First-principles data

Task: estimate the PBEsol result for Al₃Cu₂Ni (space group Imma).
Answer: volumetric mass density 5.132 g/cm3, mean NN distance 2.442 angstrom, unit-cell parameter a 8.173 angstrom, unit-cell parameter b 8.470 angstrom, lattice parameter c 4.987 angstrom and mean Cu–neighbor distance (10 nearest neighbors) 2.483 angstrom

Q: What does HSE06 give for Ag₂BiAsO₆ (space group C2) (uniaxial strain ε = +1.2% along [100])?
A: The cell volume per atom is 13.9 Å³ per atom.

Q: What does HSE06 give for WAg₂Cu (space group Pmmm) (remark: without LO-TO splitting)?
A: The highest Γ-point phonon frequency is 184 1/cm.

Task: estimate the r²SCAN+rVV10 result for Sc₂GeSb₂Te₇ (space group P-3m1) (biaxially strained by +2% in the (0001) plane).
Answer: cell volume per atom 31.5 Å³ per atom

Task: estimate the r²SCAN+D3(BJ) result for SnZrS₂Te₂ (space group Cm).
Answer: ΔEf -0.86 eV per atom

Q: What does r2SCAN give for Ni₃Rh (space group Pm-3m)?
A: The lowest optical phonon frequency at Γ (imaginary shown as negative) is 174.8 1/cm.

Task: estimate the HSE06 result for Ti2Au2In3Ga (space group Fmmm).
Answer: calculated band gap 0.00 eV

Task: estimate the PBEsol+DMFT result for delafossite RhPdO₂ (uniaxial strain ε = -1% along [11-20]).
Answer: largest local d moment surviving at long times in the paramagnet 0.131 μB, instantaneous d-shell moment (maximum over sites) 1.033 μB and quasiparticle mass renormalization 1.309

Task: estimate the LDA result for Ba2LaBiO6 (space group R-3).
Answer: calculated smallest valence-to-conduction band gap at the same k-point 2.265 eV
As measured, Ba2LaBiO6 (C2/m) has a band gap of 1.6 eV (optical absorption).

Q: What does PET-OMAD-S (machine-learned potential) give for HfTaNbC₂ (space group C2)?
A: The highest Γ-point phonon frequency of the simulation cell is 679.2 1/cm and the enthalpy of mixing ΔH_mix from the Immm end members HfNb₂C₂ and HfTa₂C₂ is -2.258 meV per atom.

Q: What does MS2 give for LaRu₂Ga₃ (space group P6/mmm)?
A: The calculated band gap is 0.00 eV.

Q: What does vdW-DF2 give for NaSr₂AgCl₆ (space group R3)?
A: The ΔEf is -2.25 eV per atom.

Q: What does GLLB-SC give for TeSe₂ (space group C2) (uniaxial strain ε = -2% along [010])?
A: The calculated smallest valence-to-conduction band gap at the same k-point is 1.689 eV.

Q: What does MACE-MPA-0 (machine-learned potential) give for Ag₂CuAsS₄ (space group I-4)?
A: The ΔEf is -0.13 eV per atom.

Task: estimate the mBEEF result for ZnCd4S4Te (space group I-4).
Answer: ΔEf -0.71 eV per atom

Task: estimate the optB88-vdW result for ordered HgSe₀.₇₅Te₀.₂₅ (space group Cm).
Answer: cell volume per atom 32.6 Å³ per atom